DFT results

| formula | space group | observed | functional | result |
|---|---|---|---|---|
| calcium metatantalate (CaTa2O6) | #136 | - | r2SCAN | bulk over shear modulus 2.31; longitudinal sound speed 6.39 km/s; transverse sound speed 3.35 km/s; mean sound speed 3.75 km/s; Debye temperature 480 K; minimum lattice thermal conductivity 1.3 W/(m K) |
| Ti4WCo5 | #123 | - | r2SCAN | field gradient Vzz (W) 3.02 ×10²¹ V/m²; field gradient's asymmetry (W) 0.00 |
| NiIr4 | #87 | - | r2SCAN | bulk modulus 338 GPa |
| caesium zinc phosphate (CsZnPO4) | #33 | volume = 16.83 Å³/atom (diffraction) | r2SCAN | volume 16.8 Å³ per atom |
| VGaAl2 | #119 | - | r2SCAN | interband ε2 (0.5 eV) 16; interband ε2 (0.75 eV) 15; interband ε2 (1 eV) 15; interband ε2 (1.25 eV) 16; interband ε2 (1.5 eV) 25; interband ε2 (2 eV) 21 |
| Ba5Ge2Si | #140 | - | r2SCAN | permittivity at 633 nm (ε1) 6.0; permittivity at 633 nm (ε2) 15 |
| Ti2Mn2Rh2GaAl | #115 | - | r2SCAN | largest spin moment within a sphere 3.59 μB; best other order less best altermagnet -24 meV per magnetic atom |
| CrIr3 | #221 | - | r2SCAN | shear modulus 219 GPa; Young's modulus 533 GPa; Poisson ratio 0.22; density 18.9 g/cm³; hydrostatic bulk modulus 315 GPa; universal anisotropy index 0.31 |
| TiV3B4 | Pmm2 | - | r2SCAN | reflectance (450 nm) 48 %; reflectance (550 nm) 48 %; reflectance (633 nm) 52 %; reflectance (650 nm) 53 % |
| RaSrP6 | #8 | - | HSE06 | calculated band gap 0.60 eV |
| Ba3Mg7Ga4 | #12 | - | r2SCAN | volume 27.0 Å³ per atom |
| PdVTe6 | #2 | - | r2SCAN+rVV10 | electrons per atom (filled shells, Pd 4d) 9.1; band centre from the Fermi level (filled shells, Pd 4d) -3.66 eV; electrons per atom (filled shells, V 3d) 3.9; band centre from the Fermi level (filled shells, V 3d) -1.59 eV; electrons per atom (filled shells, Te 5s) 1.9; band centre from the Fermi level (filled shells, Te 5s) -11.44 eV |
| K3La2AcTe6 | #12 | - | r2SCAN+rVV10 | field gradient Vzz (La) 1.43 ×10²¹ V/m²; field gradient's asymmetry (La) 0.01; quadrupole coupling size (La) 7.10 MHz; highest NQR line (La) 1.52 MHz; field gradient Vzz (Ac) 5.48 ×10²¹ V/m²; field gradient's asymmetry (Ac) 0.01 |
| FrAgUSe3 | #63 | - | r2SCAN+rVV10 | site moments (U) 2.03 μB |
| silver titanyl phosphate (AgTiO(PO4)) | #15 | - | r2SCAN | elastic constant (C11) 145 GPa; elastic constant (C12) 97.4 GPa; elastic constant (C13) 62.9 GPa; elastic constant (C22) 275 GPa; elastic constant (C23) 102 GPa; elastic constant (C33) 224 GPa |
| RaCaBr4 | P2/c | - | r2SCAN+rVV10 shifted to the HSE06 gap | refractive index at 589 nm (at 32° from c) 1.80; refractive index at 589 nm (along b) 1.81; refractive index at 589 nm (at 42° from a) 1.82 |
| ScRu2RhGa4 | #166 | - | r2SCAN | wavelength (dip in reflectance) 580 nm; reflectance (dip in reflectance) 49 % |
| YAgZnF6 | #163 | - | r2SCAN | energy above hull 118 meV/atom; cohesive energy 4.53 eV/atom; density 4.63 g/cm³ |
| Ba3Ca3Ag4 | #38 | - | r2SCAN | plasma frequency 2.22 eV; rms Fermi velocity 2.88 ×10⁵ m/s; resistivity times mean free path 30.7 ×10⁻¹⁶ Ω m²; lowest plasma frequency 2.02 eV; highest plasma frequency 2.41 eV; resistivity times mean free path along best axis 26.8 ×10⁻¹⁶ Ω m² |
| RbBiSnBr6 | #149 | - | r2SCAN+rVV10 | calculated least direct gap with spin-orbit coupling 1.89 eV |
| barium superoxide (Ba(O2)2) | #5 | - | r2SCAN | mean Bader basin volume (Ba) 23.9 Å³; mean Bader basin volume (O) 13.3 Å³ |
| CrFe14Zn | #65 | - | r2SCAN+SOC | magnetic anisotropy constant 0.40 MJ/m³; magnetic anisotropy energy 0.032 meV per magnetic atom; magnetic anisotropy field 0.49 T; magnetic hardness parameter 0.35; bound on the energy product 606 kJ/m³; spin magnetisation 2.05 T |
| Na6VF8 | #225 | - | r2SCAN+U | energy above hull 6 meV/atom; density 2.91 g/cm³ |
| Sc2HfRh | #123 | - | r2SCAN | mean Bader charge (Sc) 1.38 e; mean Bader charge (Hf) -0.83 e; mean Bader charge (Rh) -1.93 e |
| LaIr2Al3 | #191 | - | r2SCAN | colour CIELAB (L*) 73; colour CIELAB (a*) 3; colour CIELAB (b*) 6; colour CIELAB (C*) 7 |
| K2ScCrO4 | #10 | - | HSE06 | calculated least direct gap 4.70 eV |
| NiAs-type RhBi | P63/mmc | - | r2SCAN | bulk modulus 128 GPa |
| Sr3CaCu2O6 | #8 | - | r2SCAN | shear modulus 62.3 GPa; Young's modulus 158 GPa; Poisson ratio 0.26; density 5.21 g/cm³; hydrostatic bulk modulus 109 GPa; universal anisotropy index 0.38 |
| Ca2ZnSbP | #11 | - | r2SCAN+rVV10 | elastic constant (C46) 1.3 GPa |
| Mg30ZnNiO32 | P4/mmm | - | r2SCAN+U | mean Bader basin volume (Mg) 4.4 Å³; mean Bader basin volume (Zn) 8.5 Å³; mean Bader basin volume (Ni) 8.7 Å³; mean Bader basin volume (O) 13.9 Å³ |
| Cs2LiAu3F12 | #148 | - | r2SCAN | electron density of states mass 21 m_e; effective density of conduction states at 300 K 2.3e+21 per cm³; distance to the next conduction band 0.00 eV; hole mass 4.6 m_e; hole density of states mass 11 m_e; effective density of valence states at 300 K 8.6e+20 per cm³ |
| CsBaCr3F12 | #15 | - | HSE06 | calculated band gap 5.00 eV |